{"compound": "BaCN2", "space_group": "R3c", "method": "r2SCAN+rVV10", "net moment [μB/atom]": 0.0}
{"compound": "NbOBr3 (niobium oxide tribromide)", "space_group": "C2", "method": "r2SCAN+rVV10, at 0 K, by one route", "spontaneous polarisation [μC/cm²]": 20.0}
{"compound": "ScGa3O6", "space_group": "R3", "method": "r²SCAN", "density [g/cm³]": 5.73, "energy above competing phases [meV/atom]": 48, "cohesive energy [eV/atom]": 5.44}
{"compound": "ZnAl2GeN4", "space_group": "Pc", "method": "r2SCAN+rVV10", "energy of formation [eV/atom]": -1.0}
{"compound": "ScZr", "space_group": "Pmma", "method": "r2SCAN+rVV10", "volume [Å³/atom]": 24}
{"compound": "KBr2F", "space_group": "Pmc21", "system": "gap: HSE06, wavelength: 589, thickness: 500", "method": "r2SCAN with independent particles and HSE06's gap, where absorption reaches 1 per μm", "remark": "0.75 eV above the gap", "photon energy at which absorption reaches 1 per μm [eV]": 3.89}
{"compound": "LuCoNi3P2", "space_group": "Pmn21", "method": "r²SCAN", "largest atomic moment [μB]": 1.31, "magnetisation [T]": 0.00, "size of the spin polarisation at Fermi level [%]": 0.0, "lead of parallel spins over the best other order [meV per magnetic atom]": -55}
{"compound": "Rb2BiH", "space_group": "Pnma", "method": "r²SCAN", "density [g/cm³]": 4.06, "energy above competing phases [meV/atom]": 22}
{"compound": "RbGa(SeO4)2", "space_group": "P321", "method": "HSE06", "calculated band gap [eV]": 4.8}
{"compound": "GaAlSe3", "space_group": "Cmc21", "method": "r²SCAN", "density [g/cm³]": 4.66, "energy above competing phases [meV/atom]": 22, "cohesive energy [eV/atom]": 3.64}
{"compound": "Na3AgSe2", "space_group": "P-4m2", "method": "HSE06", "calculated least direct gap [eV]": 1.94, "density [g/cm³]": 3.77, "energy above competing phases [meV/atom]": 31}
{"compound": "NaI (sodium iodide)", "space_group": "P63/mmc", "lab value": "NaI (Fm-3m): formation enthalpy = -287.7 kJ/mol (compiled standard enthalpy)", "method": "r2SCAN+rVV10", "energy of formation [eV/atom]": -1.5}